Relaxed structures from a DFT study of Pt on C's site in Si2CN4 (Aea2)

They can include metastable forms and reference structures, such as a clean host or a free molecule. Learned potentials proposed many of the starting structures, and made any amorphous part.

A periodic cell (C23N96PtSi48, charge -1, atomic moments summing to 0.8 μB), relaxed in r2SCAN:
168
Lattice="0 -13.9259 0 0 0 -14.5487 10.9346 -6.963 -7.2743" pbc="T T T"
Pt 10.667 -7.224 -21.305
N 10.26 -17.125 -21.085
N 9.998 -8.813 -20.722
Si 8.834 -9.829 -19.566
Si 7.654 -18.213 -19.382
Si 10.382 -16.807 -19.406
N 10.682 -15.176 -19.095
C 8.042 -7.119 -19.091
N 8.1 -8.323 -19.04
N 7.927 -5.91 -19.047
N 8.886 -17.23 -18.661
N 7.544 -10.809 -18.686
N 10.248 -10.355 -18.625
Si 8.729 -16.786 -17.006
Si 7.697 -11.124 -17.024
Si 10.414 -9.847 -17.012
Si 4.99 -9.744 -17.004
Si 5.979 -4.12 -16.964
N 10.763 -8.192 -16.85
N 8.364 -15.152 -16.796
C 8.2 -13.955 -16.775
N 8.032 -12.764 -16.689
N 5.376 -8.126 -16.712
C 5.472 -6.925 -16.721
N 5.556 -5.724 -16.658
N 3.47 -10.072 -16.252
N 7.504 -17.718 -16.226
N 10.246 -17.141 -16.249
N 6.188 -10.73 -16.25
N 8.919 -10.184 -16.227
N 4.791 -3.105 -16.218
Si 7.66 -18.07 -14.556
Si 10.393 -16.737 -14.583
Si 6.03 -11.069 -14.575
Si 0.613 -10.982 -14.608
Si 8.762 -9.787 -14.57
Si 3.328 -9.697 -14.581
Si 2.266 -4.099 -14.562
Si 4.948 -16.685 -14.538
N 0.39 -12.637 -14.53
N 10.747 -15.097 -14.351
C 2.915 -6.87 -14.393
N 2.868 -5.668 -14.415
N 5.365 -15.076 -14.258
C 5.494 -13.879 -14.305
N 5.629 -12.683 -14.287
N 8.389 -8.154 -14.328
N 2.989 -8.069 -14.318
C 8.203 -6.963 -14.334
N 8.015 -5.772 -14.278
N 6.151 -17.685 -13.801
N 8.886 -17.104 -13.819
N 7.542 -10.736 -13.808
N 2.089 -10.601 -13.811
N 4.825 -10.084 -13.826
N 10.267 -10.123 -13.783
N 0.736 -3.983 -13.795
N 3.423 -3.078 -13.783
Si 2.227 -11.059 -12.162
Si 8.722 -16.746 -12.144
Si 7.676 -11.101 -12.135
Si 4.951 -9.744 -12.147
Si 10.393 -9.748 -12.104
Si 0.61 -4.252 -12.087
Si 5.998 -4.12 -12.127
Si 3.286 -2.756 -12.098
N 2.652 -12.679 -11.973
C 10.913 -20.842 -11.874
N 8.286 -15.133 -11.9
C 2.787 -13.872 -11.903
C 8.155 -13.934 -11.912
N 8.015 -12.738 -11.867
N 5.332 -8.126 -11.86
C 5.456 -6.928 -11.894
N 5.577 -5.731 -11.865
N 2.95 -15.061 -11.766
N 10.7 -8.103 -11.842
C 0.084 -7.057 -11.83
N 0.439 -5.906 -11.773
N 7.529 -17.742 -11.386
N 10.247 -17.057 -11.398
N 0.708 -10.766 -11.396
N 6.157 -10.72 -11.413
N 3.437 -10.097 -11.39
N 2.098 -3.758 -11.355
N 4.812 -3.13 -11.367
N 8.896 -10.167 -11.347
Si 5.936 -11.135 -9.765
Si 7.679 -18.151 -9.717
Si 4.986 -16.736 -9.683
Si 10.366 -16.684 -9.722
Si 0.544 -11.14 -9.725
Si 8.685 -9.877 -9.652
Si 3.259 -9.756 -9.713
Si 2.248 -4.111 -9.678
N 5.382 -12.73 -9.641
N 10.515 -15.018 -9.473
C 5.409 -13.931 -9.531
C 10.888 -13.87 -9.48
N 0.209 -12.774 -9.459
C 8.13 -7.069 -9.454
N 7.994 -5.871 -9.498
C 0.017 -0.039 -9.548
N 5.425 -15.13 -9.372
N 8.234 -8.27 -9.372
N 2.876 -8.132 -9.436
C 2.766 -6.93 -9.45
N 2.66 -5.731 -9.4
N 6.174 -17.757 -8.953
N 8.904 -17.206 -8.954
N 7.461 -10.914 -8.989
N 2.047 -10.738 -8.969
N 4.777 -10.124 -8.975
N 10.212 -10.216 -8.899
N 0.73 -3.771 -8.927
N 3.46 -3.131 -8.937
Si 8.727 -16.888 -7.268
N 7.343 -13.115 -7.301
Si 7.482 -11.429 -7.334
Si 2.2 -11.072 -7.288
Si 4.936 -9.791 -7.294
Si 5.989 -4.191 -7.275
Si 0.565 -4.119 -7.254
Si 3.305 -2.778 -7.262
Si 10.259 -10.188 -7.175
C 7.845 -14.199 -7.143
C 0.009 -6.943 -7.058
N 2.941 -15.076 -6.992
C 2.768 -13.882 -7.027
N 2.593 -12.69 -6.999
N 5.368 -8.183 -7.014
C 5.431 -6.982 -7.048
N 0.205 -5.754 -6.981
N 5.477 -5.777 -7.021
N 8.305 -15.292 -6.94
N 3.4 -10.075 -6.557
N 7.526 -17.885 -6.526
N 8.822 -10.85 -6.505
N 6.083 -10.812 -6.542
N 0.682 -10.72 -6.544
N 2.077 -3.737 -6.509
N 4.822 -3.154 -6.526
Si 0.541 -11.06 -4.863
Si 3.291 -9.714 -4.878
Si 4.981 -16.719 -4.849
Si 6.016 -11.099 -4.842
Si 2.226 -4.075 -4.83
N 5.399 -15.111 -4.584
C 5.467 -13.904 -4.587
N 0.185 -12.69 -4.579
N 2.93 -8.084 -4.603
C 2.764 -6.89 -4.607
N 5.533 -12.703 -4.526
N 2.595 -5.698 -4.55
N 6.153 -17.735 -4.098
N 2.06 -10.671 -4.139
N 4.803 -10.082 -4.131
N 0.707 -3.713 -4.081
N 3.447 -3.102 -4.1
Si 2.23 -10.998 -2.46
Si 0.564 -4.1 -2.41
Si 3.284 -2.717 -2.426
N 2.949 -15.011 -2.182
C 2.747 -13.821 -2.214
N 2.56 -12.632 -2.203
N 0.314 -5.757 -2.16
N 0.749 -10.534 -1.715
N 2.059 -3.671 -1.669

A periodic cell (C23N96PtSi48), relaxed in r2SCAN with forces of up to 0.11 eV/Å left:
168
Lattice="0 -13.9259 0 0 0 -14.5487 10.9346 -6.963 -7.2743" pbc="T T T"
N 10.682 -8.677 -21.436
N 10.197 -16.838 -21.067
Si 7.643 -18.259 -19.381
Si 10.318 -16.702 -19.354
Si 8.721 -9.986 -19.44
N 8.298 -8.35 -19.329
C 8.132 -7.16 -19.222
N 7.946 -5.973 -19.068
N 10.522 -15.082 -18.914
N 10.247 -10.287 -18.684
N 8.852 -17.261 -18.645
N 7.487 -10.889 -18.641
Si 8.679 -16.852 -16.979
Si 7.67 -11.204 -16.962
Si 4.992 -9.781 -17.002
Si 10.4 -9.821 -17.026
Si 5.942 -4.178 -16.955
N 10.676 -8.159 -16.867
N 5.473 -8.181 -16.771
N 8.252 -15.231 -16.747
C 8.141 -14.032 -16.728
C 5.478 -6.975 -16.74
N 8.023 -12.831 -16.649
N 5.486 -5.773 -16.643
N 7.476 -17.817 -16.213
N 10.208 -17.171 -16.238
N 6.162 -10.789 -16.227
N 8.908 -10.222 -16.247
N 3.47 -10.061 -16.24
N 4.78 -3.118 -16.227
Si 10.361 -16.761 -14.573
Si 0.581 -10.664 -14.553
Si 8.757 -9.826 -14.576
Si 3.371 -9.614 -14.583
Si 2.304 -4.068 -14.568
Si 7.619 -18.127 -14.531
Si 4.948 -16.673 -14.549
Si 6.005 -11.088 -14.541
N 10.681 -15.11 -14.356
N 8.389 -8.193 -14.355
N 3.118 -7.971 -14.38
C 3.058 -6.773 -14.435
N 3.044 -5.571 -14.441
N 5.438 -15.081 -14.298
C 5.491 -13.878 -14.289
C 8.165 -7.011 -14.309
N 5.551 -12.676 -14.214
N 0.254 -12.279 -14.191
N 7.937 -5.829 -14.202
Pt 0.007 -0.033 -14.054
N 6.114 -17.703 -13.795
N 8.859 -17.157 -13.817
N 7.539 -10.779 -13.811
N 2.075 -10.397 -13.784
N 10.268 -10.168 -13.809
N 4.836 -10.054 -13.806
N 0.75 -4.118 -13.8
N 3.402 -2.98 -13.792
Si 2.216 -10.948 -12.161
Si 8.688 -16.778 -12.149
Si 7.67 -11.13 -12.131
Si 10.41 -9.794 -12.132
Si 4.966 -9.711 -12.123
Si 0.628 -4.24 -12.082
Si 5.956 -4.109 -12.116
Si 3.284 -2.657 -12.102
N 2.645 -12.577 -12.037
N 8.255 -15.159 -11.932
C 8.134 -13.961 -11.909
C 2.795 -13.768 -11.926
N 10.753 -8.154 -11.873
C 5.445 -6.904 -11.856
N 2.964 -14.955 -11.764
N 8.006 -12.762 -11.829
N 5.403 -8.109 -11.828
N 5.484 -5.701 -11.817
C 0.009 -6.989 -11.678
N 0.432 -5.859 -11.636
N 7.5 -17.768 -11.381
N 10.216 -17.089 -11.395
N 0.689 -10.657 -11.401
N 6.154 -10.725 -11.401
N 8.9 -10.18 -11.38
N 3.439 -10.024 -11.37
N 2.088 -3.67 -11.368
N 4.803 -3.068 -11.368
Si 7.654 -18.185 -9.715
Si 4.994 -16.702 -9.679
Si 10.309 -16.673 -9.733
Si 0.535 -11.104 -9.74
Si 5.933 -11.101 -9.741
Si 8.736 -9.905 -9.687
Si 3.252 -9.701 -9.692
Si 2.261 -4.056 -9.696
N 0.258 -12.763 -9.553
N 5.44 -12.705 -9.553
C 0 -0.017 -9.597
N 10.368 -14.991 -9.491
C 5.451 -13.909 -9.481
C 8.233 -7.086 -9.451
N 7.954 -5.912 -9.498
N 5.459 -15.109 -9.351
N 8.512 -8.259 -9.355
N 2.879 -8.077 -9.394
C 2.787 -6.873 -9.448
N 2.7 -5.671 -9.443
N 6.155 -17.765 -8.953
N 7.451 -10.815 -8.972
N 2.025 -10.688 -8.967
N 10.199 -10.483 -8.959
N 4.763 -10.1 -8.955
N 0.726 -3.742 -8.963
N 8.885 -17.246 -8.942
N 3.459 -3.073 -8.942
Si 8.644 -16.844 -7.28
Si 7.538 -11.285 -7.32
Si 2.178 -11.065 -7.292
Si 10.358 -10.286 -7.274
Si 4.92 -9.79 -7.271
Si 5.984 -4.21 -7.278
Si 0.576 -4.137 -7.294
Si 3.313 -2.759 -7.26
C 7.853 -14.132 -7.158
N 7.681 -12.945 -7.19
N 7.961 -15.326 -7.08
C 0.001 -6.966 -7.094
N 0.255 -5.785 -7.055
C 2.769 -13.876 -7.022
N 2.558 -12.691 -7.048
N 5.363 -8.198 -6.956
C 5.423 -6.996 -7.025
N 5.474 -5.793 -7.027
N 2.982 -15.061 -6.934
N 7.532 -17.926 -6.52
N 6.094 -10.808 -6.527
N 0.666 -10.723 -6.529
N 8.863 -10.566 -6.508
N 3.39 -10.1 -6.534
N 2.079 -3.734 -6.543
N 4.823 -3.174 -6.524
Si 0.523 -11.091 -4.851
Si 3.262 -9.745 -4.855
Si 2.251 -4.101 -4.874
Si 4.987 -16.769 -4.845
Si 5.953 -11.168 -4.848
C 5.474 -13.973 -4.591
C -0.001 -13.923 -4.618
N 5.484 -12.767 -4.573
N 0.18 -12.729 -4.584
N 2.918 -8.115 -4.559
C 2.8 -6.915 -4.629
N 2.691 -5.715 -4.641
N 5.465 -15.177 -4.542
N 6.134 -17.818 -4.095
N 2.035 -10.7 -4.106
N 4.779 -10.142 -4.118
N 0.719 -3.792 -4.126
N 3.44 -3.107 -4.112
Si 0.63 -4.218 -2.466
Si 2.199 -10.983 -2.416
Si 3.281 -2.698 -2.443
N 2.983 -14.974 -2.219
C 2.711 -13.799 -2.177
C 0.008 -6.964 -2.249
N 0.582 -5.901 -2.228
N 2.446 -12.623 -2.085
N 0.731 -10.431 -1.685
N 2.047 -3.636 -1.673

A periodic cell (C11N48PtSi24, charge -2, atomic moments summing to 1.6 μB), relaxed in r2SCAN with forces of up to 0.18 eV/Å left:
84
Lattice="10.9346 0 0 5.4673 -6.963 -7.2743 5.4673 6.963 -7.2743" pbc="T T T"
C 16.42 -0.007 -14.329
Pt 10.801 0.544 -13.948
C 19.088 -0.087 -11.883
C 13.654 0 -11.883
N 18.748 1.065 -11.931
N 13.523 1.198 -11.859
N 19.373 -1.253 -11.752
N 13.808 -1.2 -11.833
Si 7.658 -4.186 -9.675
Si 13.139 -4.178 -9.733
Si 15.881 -2.864 -9.704
Si 10.41 -2.84 -9.728
Si 16.956 2.79 -9.716
Si 11.515 2.859 -9.687
Si 8.765 4.097 -9.742
Si 14.229 4.104 -9.713
C 10.945 0.005 -9.557
N 10.759 -1.19 -9.527
N 16.302 -1.234 -9.532
C 16.466 -0.042 -9.511
N 11.126 1.2 -9.533
N 16.64 1.149 -9.44
N 11.636 -3.784 -8.965
N 8.895 -3.196 -8.959
N 14.331 -3.169 -9.018
N 7.533 3.164 -8.962
N 15.719 3.703 -8.965
N 17.073 -3.846 -8.936
N 13.024 3.15 -8.908
N 10.256 3.761 -8.925
Si 14.164 -2.717 -7.357
Si 11.506 -4.146 -7.294
Si 8.749 -2.833 -7.282
N 13.423 -1.181 -7.253
Si 7.67 2.815 -7.284
Si 10.401 4.135 -7.262
Si 15.924 4.19 -7.296
Si 5.884 -4.093 -7.185
Si 13.171 2.828 -7.239
N 16.365 5.773 -7.231
N 11.118 -5.777 -7.059
C 8.282 0.007 -7.064
C 13.494 0.013 -7.099
N 8.457 -1.185 -7.033
N 8.134 1.203 -7.042
N 10.784 5.762 -6.993
N 13.531 1.206 -6.899
N 15.745 -2.713 -6.75
N 13.028 -3.793 -6.556
N 7.506 -3.745 -6.535
N 10.275 -3.202 -6.541
N 6.146 3.091 -6.546
N 11.631 3.175 -6.518
N 8.881 3.794 -6.525
N 14.386 3.793 -6.518
N 5.113 -4.831 -5.694
Si 4.94 -3.076 -4.996
Si 13.159 -4.228 -4.891
Si 7.668 -4.126 -4.857
Si 10.442 -2.856 -4.861
Si 5.998 2.682 -4.878
Si 11.469 2.801 -4.846
Si 8.713 4.136 -4.846
Si 14.235 4.093 -4.841
N 5.106 -1.293 -4.573
N 10.822 -1.222 -4.62
C 5.402 -0.133 -4.615
C 10.95 -0.025 -4.634
N 5.69 1.062 -4.586
N 11.073 1.175 -4.599
N 11.658 -3.814 -4.121
N 3.45 -3.334 -4.106
N 8.947 -3.217 -4.114
N 7.513 3.12 -4.135
N 12.984 3.142 -4.091
N 4.798 3.678 -4.104
N 10.241 3.76 -4.115
N 6.312 -3.547 -3.977
N 2.924 -1.231 -2.251
N 8.354 -1.228 -2.221
C 2.76 -0.038 -2.227
C 8.203 -0.033 -2.214
N 2.618 1.159 -2.163
N 8.032 1.162 -2.161

A periodic cell (C11N48PtSi24, charge -2, atomic moments summing to 1.6 μB), relaxed in r2SCAN with forces of up to 0.16 eV/Å left:
84
Lattice="10.9346 0 0 5.4673 -6.963 -7.2743 5.4673 6.963 -7.2743" pbc="T T T"
C 16.346 0.052 -14.33
Pt 11.624 -0.293 -13.29
C 13.267 0.117 -12.257
N 13.341 -1.184 -12.057
C 19.088 0.014 -11.779
N 13.845 1.182 -11.82
N 18.826 1.197 -11.821
N 19.288 -1.167 -11.644
N 15.696 -2.965 -11.422
Si 7.7 -4.043 -9.819
Si 11.457 2.77 -9.754
Si 8.767 4.192 -9.755
Si 13.185 -4.175 -9.715
Si 10.447 -2.865 -9.738
Si 15.889 -2.748 -9.716
Si 16.951 2.897 -9.722
Si 14.182 4.11 -9.674
N 10.864 -1.232 -9.486
C 10.903 -0.028 -9.541
C 16.398 0.068 -9.457
N 10.925 1.181 -9.524
N 16.628 1.252 -9.479
N 16.173 -1.114 -9.355
N 11.671 -3.804 -8.951
N 17.131 -3.727 -8.995
N 8.936 -3.17 -8.965
N 14.39 -3.193 -8.965
N 12.977 3.057 -8.986
N 7.538 3.25 -8.986
N 10.278 3.814 -9.002
N 15.722 3.811 -8.933
Si 6.061 -4.221 -7.323
Si 11.478 -4.114 -7.272
Si 14.257 -2.88 -7.28
Si 8.756 -2.812 -7.298
Si 13.009 2.618 -7.307
Si 7.726 2.813 -7.326
Si 10.39 4.18 -7.318
N 12.922 0.918 -7.195
N 8.285 1.214 -7.196
Si 15.783 3.91 -7.197
N 5.591 -5.829 -7.073
C 13.448 -0.163 -7.094
C 8.295 0.009 -7.141
N 10.737 5.819 -7.069
N 11.013 -5.714 -6.992
N 8.31 -1.194 -7.038
N 13.945 -1.252 -6.939
N 7.574 -3.807 -6.553
N 15.769 -3.243 -6.56
N 6.204 2.983 -6.565
N 11.581 3.225 -6.556
N 8.881 3.833 -6.562
N 13.008 -3.813 -6.535
N 10.293 -3.084 -6.535
N 14.34 3.242 -6.522
N 15.577 5.289 -6.271
Si 14.459 4.324 -5.092
Si 7.778 -4.215 -4.87
Si 13.136 -4.137 -4.85
Si 5.003 -2.9 -4.895
Si 10.404 -2.692 -4.851
Si 6.065 2.735 -4.855
Si 8.651 4.269 -4.89
Si 11.491 2.996 -4.849
N 5.407 -1.284 -4.626
N 10.723 -1.038 -4.63
C 5.586 -0.093 -4.615
C 10.884 0.165 -4.608
N 5.779 1.093 -4.538
N 11.035 1.361 -4.533
N 13.019 3.341 -4.179
N 6.212 -3.867 -4.148
N 11.648 -3.64 -4.108
N 3.474 -3.207 -4.139
N 8.902 -3.11 -4.1
N 7.583 3.125 -4.119
N 4.828 3.65 -4.089
N 2.955 -1.13 -2.282
C 2.771 0.067 -2.322
N 2.593 1.257 -2.324
N 8.077 1.156 -2.156
N 8.236 -1.253 -2.083
C 8.171 -0.047 -2.143

A periodic cell (C11N48PtSi24, charge -4), relaxed in r2SCAN with forces of up to 0.12 eV/Å left:
84
Lattice="10.9346 0 0 5.4673 -6.963 -7.2743 5.4673 6.963 -7.2743" pbc="T T T"
C 16.359 0.04 -14.408
N 14.463 -0.882 -12.044
N 19.25 -1.199 -11.904
C 19.093 -0.006 -11.935
C 13.971 0.209 -11.908
N 18.907 1.19 -11.889
N 13.575 1.338 -11.669
Si 15.825 -2.832 -9.751
Si 11.455 2.829 -9.754
Si 8.709 4.143 -9.76
Si 13.121 -4.176 -9.7
Si 7.591 -4.135 -9.747
Si 10.328 -2.85 -9.74
Si 16.888 2.835 -9.738
Si 14.196 4.186 -9.705
N 16.496 1.192 -9.572
N 10.623 -1.181 -9.484
C 10.875 -0.003 -9.545
C 16.356 -0.007 -9.5
N 11.115 1.182 -9.527
N 16.222 -1.199 -9.364
N 17.027 -3.822 -8.982
N 11.586 -3.742 -8.959
N 8.818 -3.186 -8.955
N 14.315 -3.162 -8.961
N 7.496 3.159 -9.046
N 12.961 3.199 -8.984
N 10.215 3.761 -9.006
N 15.703 3.82 -8.983
Si 5.93 -4.371 -7.28
Si 11.424 -4.107 -7.293
Si 8.657 -2.818 -7.287
Si 14.211 -2.824 -7.291
N 8.312 1.214 -7.256
Si 7.655 2.801 -7.349
Si 13.106 2.853 -7.299
Si 10.343 4.165 -7.332
Si 15.988 4.196 -7.25
N 10.804 5.809 -7.25
C 8.29 0.016 -7.148
C 13.595 0.001 -7.075
N 13.366 1.186 -7.077
N 5.658 -5.924 -6.953
N 10.988 -5.723 -6.986
N 8.3 -1.185 -6.999
N 13.796 -1.188 -7.024
N 6.073 2.826 -6.714
N 12.945 -3.763 -6.551
N 15.713 -3.167 -6.568
N 10.209 -3.124 -6.553
N 11.585 3.245 -6.566
N 8.846 3.829 -6.61
N 14.354 3.763 -6.572
N 7.471 -3.776 -6.542
Pt 5.842 6.133 -6.483
N 6.709 4.805 -5.164
Si 8.397 4.399 -4.961
Si 7.638 -4.085 -4.875
Si 13.112 -4.137 -4.883
Si 10.376 -2.755 -4.877
Si 4.928 -2.73 -4.915
Si 11.344 2.938 -4.877
Si 6.134 3.127 -4.929
Si 14.178 4.117 -4.899
C 10.909 0.066 -4.69
N 11.005 1.263 -4.698
N 5.234 -1.115 -4.63
N 10.836 -1.143 -4.641
C 5.468 0.101 -4.647
N 5.689 1.274 -4.608
N 3.403 -3.164 -4.16
N 11.585 -3.755 -4.149
N 6.134 -3.704 -4.123
N 8.85 -3.05 -4.134
N 7.669 2.944 -4.08
N 12.888 3.224 -4.145
N 4.637 3.625 -4.063
N 10.15 3.876 -4.146
C 2.727 0.004 -2.285
N 2.586 1.198 -2.331
N 2.894 -1.19 -2.212
N 8.324 -1.168 -2.134
C 8.137 0.018 -2.03
N 7.917 1.191 -1.861

A periodic cell (C23N96PtSi48, charge -4), relaxed in r2SCAN with forces of up to 0.10 eV/Å left:
168
Lattice="0 -13.9259 0 0 0 -14.5487 10.9346 -6.963 -7.2743" pbc="T T T"
N 10.281 -17.071 -21.083
Si 7.713 -18.091 -19.403
Si 10.429 -16.635 -19.423
Si 8.756 -9.807 -19.416
C 8.191 -6.989 -19.161
N 10.722 -15.03 -19.101
N 8.291 -8.189 -19.126
N 8.037 -5.79 -19.104
N 6.18 -17.72 -18.655
N 8.903 -17.093 -18.654
N 7.477 -10.74 -18.646
N 10.139 -10.301 -18.57
Si 8.751 -16.744 -16.987
Si 7.662 -11.103 -16.98
Si 10.383 -9.807 -16.984
Si 6.024 -4.155 -16.981
Si 4.912 -9.803 -16.95
C 10.893 -6.965 -16.756
N 8.378 -15.12 -16.683
C 8.199 -13.929 -16.736
N 8.005 -12.74 -16.714
N 5.277 -8.171 -16.684
N 10.682 -8.15 -16.696
C 5.488 -6.985 -16.739
N 5.705 -5.801 -16.739
N 7.529 -17.704 -16.22
N 10.25 -17.11 -16.21
N 6.141 -10.763 -16.211
N 3.403 -10.164 -16.21
N 8.865 -10.151 -16.191
N 4.789 -3.227 -16.243
Si 4.91 -16.761 -14.556
Si 2.212 -4.195 -14.577
Si 7.663 -18.047 -14.536
Si 10.399 -16.731 -14.547
N 5.409 -15.132 -14.47
Si 0.468 -11.357 -14.499
Si 5.976 -11.117 -14.529
Si 3.21 -9.815 -14.524
Si 8.716 -9.778 -14.533
N 2.862 -5.78 -14.467
C 5.497 -13.939 -14.369
C 2.842 -6.98 -14.38
N 10.77 -15.097 -14.291
C 10.927 -13.9 -14.302
N 2.859 -8.185 -14.26
N 8.338 -8.149 -14.254
C 8.198 -6.951 -14.302
N 8.061 -5.754 -14.291
N 0.077 -12.886 -14.197
N 5.617 -12.739 -14.238
N 0.627 -4.142 -13.956
N 3.404 -3.149 -13.857
N 6.157 -17.696 -13.797
N 8.891 -17.087 -13.784
N 2.033 -10.796 -13.788
N 7.497 -10.741 -13.781
N 4.764 -10.137 -13.795
N 10.236 -10.128 -13.787
Pt 0.353 -0.823 -13.742
N 1.242 -2.141 -12.434
Si 0.69 -3.827 -12.179
Si 2.92 -2.535 -12.241
Si 8.726 -16.741 -12.101
Si 2.178 -11.092 -12.115
Si 7.648 -11.085 -12.103
Si 10.392 -9.776 -12.111
Si 4.917 -9.743 -12.125
Si 5.933 -4.067 -12.103
N 3.576 -14.823 -12.01
C 10.917 -20.873 -11.895
N 8.369 -15.101 -11.863
C 8.188 -13.909 -11.879
C 3.05 -13.746 -11.862
N 5.349 -8.131 -11.882
N 10.753 -8.14 -11.87
C 0.036 -6.85 -11.859
C 5.484 -6.928 -11.909
N 5.646 -5.738 -11.882
N 8.017 -12.716 -11.843
N 0.27 -5.681 -11.819
N 2.609 -12.638 -11.613
N 7.508 -17.703 -11.375
N 10.246 -17.084 -11.36
N 0.686 -10.671 -11.357
N 6.135 -10.722 -11.367
N 3.402 -10.064 -11.378
N 8.881 -10.135 -11.362
N 4.764 -3.106 -11.389
N 2.237 -3.977 -11.336
Si 7.654 -18.05 -9.694
Si 10.424 -16.773 -9.656
Si 4.907 -16.729 -9.746
Si 0.531 -11.107 -9.719
Si 5.994 -11.101 -9.694
Si 3.253 -9.76 -9.7
Si 8.75 -9.765 -9.669
Si 2.231 -4.173 -9.69
C 10.916 -13.934 -9.496
N 5.627 -12.727 -9.459
N 8.325 -8.143 -9.476
C 8.178 -6.947 -9.463
N 10.784 -15.132 -9.412
C 5.454 -13.923 -9.428
N 0.15 -12.733 -9.443
N 2.893 -8.152 -9.355
N 7.99 -5.758 -9.424
N 5.288 -15.11 -9.318
C 2.717 -6.957 -9.303
N 2.544 -5.775 -9.15
N 10.258 -10.103 -8.95
N 6.146 -17.683 -8.948
N 8.885 -17.101 -8.949
N 2.042 -10.741 -8.94
N 7.509 -10.736 -8.948
N 4.769 -10.14 -8.945
N 0.7 -3.753 -8.932
N 3.425 -3.171 -8.923
Si 8.775 -16.76 -7.26
Si 2.198 -11.09 -7.271
Si 7.69 -11.099 -7.269
Si 4.937 -9.769 -7.276
Si 0.537 -4.113 -7.274
Si 6.011 -4.115 -7.28
Si 3.28 -2.809 -7.27
Si 10.546 -9.733 -7.215
C 8.152 -13.945 -7.057
N 2.895 -15.104 -6.977
N 8.322 -15.138 -7.022
C 2.734 -13.911 -7.016
N 7.944 -12.757 -7.045
N 2.572 -12.715 -6.983
N 5.304 -8.136 -7.033
C 5.457 -6.938 -7.044
N 0.146 -5.742 -6.971
N 5.6 -5.742 -6.993
N 7.525 -17.719 -6.524
N 0.688 -10.722 -6.513
N 6.149 -10.73 -6.525
N 8.907 -10.164 -6.537
N 3.42 -10.126 -6.517
N 2.047 -3.759 -6.51
N 4.794 -3.156 -6.512
Si 5.986 -11.091 -4.851
Si 4.959 -16.749 -4.838
Si 0.522 -11.084 -4.835
Si 3.251 -9.781 -4.836
Si 2.198 -4.121 -4.84
N 5.332 -15.119 -4.561
C 5.458 -13.92 -4.616
N 0.144 -12.716 -4.607
N 5.58 -12.721 -4.614
N 2.885 -8.147 -4.588
C 2.722 -6.952 -4.618
N 2.56 -5.759 -4.596
N 2.035 -10.74 -4.09
N 4.76 -10.137 -4.088
N 0.685 -3.765 -4.103
N 3.438 -3.179 -4.108
Si 2.175 -11.136 -2.4
Si 0.514 -4.131 -2.41
Si 3.271 -2.85 -2.42
N 2.636 -12.753 -2.257
N 0.108 -5.774 -2.275
N 2.93 -15.143 -2.182
C 2.759 -13.951 -2.222
N 0.677 -10.802 -1.663
N 2.06 -3.836 -1.729

A periodic cell (C11N48PtSi24, charge -3, atomic moments summing to 0.8 μB), relaxed in r2SCAN with forces of up to 0.14 eV/Å left:
84
Lattice="10.9346 0 0 5.4673 -6.963 -7.2743 5.4673 6.963 -7.2743" pbc="T T T"
C 16.392 0 -14.293
Pt 10.955 -0.579 -13.898
N 14.038 -1.062 -11.944
C 13.724 0.097 -11.881
N 19.249 -1.183 -11.776
C 19.152 0.014 -11.791
N 19.001 1.222 -11.721
N 13.476 1.269 -11.732
Si 13.124 -4.102 -9.729
Si 7.699 -4.034 -9.741
Si 10.384 -2.936 -9.65
Si 15.879 -2.781 -9.688
Si 11.436 2.792 -9.727
Si 16.92 2.905 -9.659
Si 8.748 4.225 -9.717
N 10.824 -1.266 -9.614
C 10.932 -0.063 -9.602
Si 14.182 4.167 -9.642
C 16.352 0.068 -9.466
N 11.045 1.145 -9.539
N 16.121 -1.117 -9.432
N 16.567 1.254 -9.446
N 12.951 3.133 -8.967
N 7.54 3.241 -8.997
N 10.237 3.771 -8.952
N 11.66 -3.786 -8.855
N 17.144 -3.651 -8.949
N 14.367 -3.195 -8.938
N 15.704 3.858 -8.92
N 8.878 -3.111 -8.85
N 5.607 -5.813 -7.286
Si 5.989 -4.223 -7.302
Si 14.215 -2.873 -7.256
Si 7.707 2.795 -7.338
Si 13.078 2.776 -7.282
Si 10.384 4.136 -7.28
Si 11.479 -4.145 -7.199
Si 8.725 -2.787 -7.196
N 8.386 1.228 -7.243
C 13.558 -0.073 -7.058
C 8.371 0.036 -7.068
N 13.321 1.107 -7.076
Si 15.902 4.168 -7.13
N 10.811 5.765 -7.062
N 13.764 -1.26 -6.987
N 11.036 -5.763 -6.924
N 8.394 -1.155 -6.852
N 6.17 2.909 -6.697
N 14.29 3.683 -6.568
N 7.507 -3.759 -6.495
N 13.007 -3.841 -6.477
N 15.734 -3.168 -6.53
N 10.267 -3.144 -6.472
N 11.566 3.154 -6.529
N 8.86 3.831 -6.532
N 5.241 4.779 -5.412
Si 4.95 -2.708 -4.876
Si 5.945 3.103 -4.939
Si 8.735 4.23 -4.86
Si 14.455 4.204 -4.895
Si 7.644 -4.084 -4.826
Si 13.162 -4.141 -4.787
Si 10.403 -2.765 -4.798
Si 11.504 2.903 -4.821
C 5.618 0.095 -4.694
N 5.963 1.241 -4.704
N 5.292 -1.092 -4.632
C 10.956 0.063 -4.566
N 10.78 -1.134 -4.549
N 11.136 1.253 -4.537
N 6.133 -3.71 -4.093
N 11.627 -3.734 -4.076
N 3.428 -3.093 -4.117
N 8.876 -3.118 -4.068
N 12.988 3.31 -4.122
N 7.472 3.382 -4.081
N 10.233 3.826 -4.095
N 4.581 3.242 -3.811
N 8.035 1.213 -2.325
C 8.148 0.016 -2.233
C 2.774 0.088 -2.199
N 2.591 1.275 -2.205
N 8.229 -1.185 -2.115
N 2.977 -1.107 -2.143
